## NbAu [Cmme]
DFT-r2SCAN results
lightness in the CIE L*a*b* color space: 80
a* (CIELAB colour): 2
CIELAB b*: -1
colour coordinate C* (CIELAB): 3

## FeGeF₄ [C2/c]
r2SCAN+U+rVV10 results
B_0: 26 GPa

## BaYSn₃ [Cmcm]
DFT-r2SCAN results
mean Bader effective charge Q_B of Ba: 1.25 e
mean Bader effective charge Q_B of Y: 1.59 e
mean Bader effective charge Q_B of Sn: -0.95 e

## Ca₂Ni₂GaC [Immm]
DFT-r2SCAN results
unscreened intraband plasma energy: 3.89 eV
minimum principal-axis bare plasma energy ħω_p,min: 1.98 eV
lowest plasmon frequency: 13.63 eV
solar-weighted absorptance of an optically thick sample: 51 %
visible light transmission (VLT) through a 10 nm film: 37 %
energy width ΔE of the hyperbolic window: 0.00 eV

## Nb₂RhAu₂ [Immm]
DFT-r2SCAN results
elastic stiffness C11: 314 GPa
elastic stiffness C12: 164 GPa
elastic stiffness C13: 112 GPa
elastic stiffness C22: 312 GPa
elastic stiffness C23: 167 GPa
elastic stiffness C33: 310 GPa

## Na₆Sn₂S₇ [C2/c]
DFT-r2SCAN results
mean Bader effective charge Q_B of Na: 0.87 e
mean Bader effective charge Q_B of Sn: 1.58 e
mean Bader effective charge Q_B of S: -1.19 e

## Sr2Pb7O16 [R-3]
DFT-r2SCAN results
mean Sr Bader volume: 16.9 Å^3
mean Pb Bader volume: 14.1 Å^3
mean O Bader volume: 13.8 Å^3

## CsPuGeS₄ [P-1]
r2SCAN+rVV10 results
local magnetic moment on Pu: 4.76 μ_B

## La₂BiF₁₁ [Ibam]
DFT-r2SCAN results
conduction-band effective mass along c: 1.0 m_e
effective electron mass in the b direction: 1.2 m_e
electron effective mass along a: 1.7 m_e

## Sc₅NiPd₂ [Pbam]
DFT-r2SCAN results
main component V_zz of the EFG tensor at Ni: 7.53 ×10²¹ V/m²
quadrupole asymmetry parameter for nickel: 0.35
Ni quadrupolar coupling magnitude: 29.5 MHz
highest pure quadrupole resonance frequency of nickel: 15.0 MHz
main component V_zz of the EFG tensor at Pd: 7.64 ×10²¹ V/m²
quadrupole asymmetry parameter for palladium: 0.55

## ZnGe(SO4)3 [R3c]
DFT-r2SCAN results
main component V_zz of the EFG tensor at Zn: -1.42 ×10²¹ V/m²
quadrupole asymmetry parameter for zinc: 0.00
Zn quadrupolar coupling magnitude: 4.18 MHz
highest pure quadrupole resonance frequency of zinc: 1.25 MHz
main component V_zz of the EFG tensor at Ge: -0.94 ×10²¹ V/m²
quadrupole asymmetry parameter for germanium: 0.00

## Ca₈AuZn₂ [Cm]
DFT-r2SCAN results
mean Bader effective charge Q_B of Ca: 1.08 e
mean Bader effective charge Q_B of Au: -2.97 e
mean Bader effective charge Q_B of Zn: -2.71 e

## Ag₄PoSe [Amm2]
DFT-r2SCAN results
main component V_zz of the EFG tensor at Ag: 4.45 ×10²¹ V/m²
quadrupole asymmetry parameter for silver: 0.08
main component V_zz of the EFG tensor at Po: 23.6 ×10²¹ V/m²
quadrupole asymmetry parameter for polonium: 0.55
main component V_zz of the EFG tensor at Se: 9.26 ×10²¹ V/m²
quadrupole asymmetry parameter for selenium: 0.76

## Y2MgAg5 [I4/mmm]
DFT-r2SCAN results
volume-normalized absorption cross section of a small nanosphere in water (400–700 nm): 24 μm²/μm³
volume-normalized absorption cross section of a small nanosphere in water (700–1350 nm): 6.0 μm²/μm³

## MoOF [C2/m]
r2SCAN+U+rVV10 results
average electron effective mass: 3.10 m_e

## La₆Ge₂BiTe₃ [C2/m]
r2SCAN+rVV10 results
occupied Te 5s band center relative to the Fermi level: -11.73 eV
number of electrons in occupied 5p states per Te atom: 4.5
occupied Te 5p band center relative to the Fermi level: -3.49 eV

## Li₆ReO₆ [P-1]
r2SCAN shifted to the HSE06 gap results
refractive index extrapolated to infinite wavelength: 2.08
optical dielectric constant: 4.35
optical constant n at 589 nm: 1.28
birefringence in the long-wavelength limit: 0.122
589 nm birefringence: 0.502
direct absorption edge (α = 1 μm⁻¹): 1.65 eV

## Li₂MgSi [P-43m]
DFT-r2SCAN results
elastic stiffness C11: 79.6 GPa
elastic stiffness C12: 30.6 GPa
elastic stiffness C44: 61.5 GPa

## LaAc₃Al₄O₁₂ [R-3m]
DFT-r2SCAN results
average electron effective mass: 0.56 m_e

## TiS3 [P21/m]
DFT-HSE06 results
computed direct gap E_g^dir: 1.11 eV
computed SOC-corrected band gap: 1.07 eV
experiment: band gap 1.07 eV (optical absorption), band gap 1.3 eV

## Ca₂MnIr₃Ge₄ [P-4m2]
DFT-r2SCAN results
number of electrons in occupied 4p states per Ge atom: 3.1
occupied Ge 4p band center relative to the Fermi level: -3.78 eV

## GdCo₃O₆ [C2/m]
r2SCAN+U results
net magnetization: 0.70 μB per atom

## FrEuI₃ [Cmcm]
r2SCAN+rVV10 shifted to the HSE06 gap results
refractive index extrapolated to infinite wavelength: 1.82
optical dielectric constant: 3.32
optical constant n at 589 nm: 1.86
birefringence in the long-wavelength limit: 0.023
589 nm birefringence: 0.033
Abbe no.: 24

## ScGa₂Si [P4/mmm]
DFT-r2SCAN results
mean Sc Bader volume: 10.8 Å^3
mean Ga Bader volume: 17.6 Å^3
mean Si Bader volume: 20.4 Å^3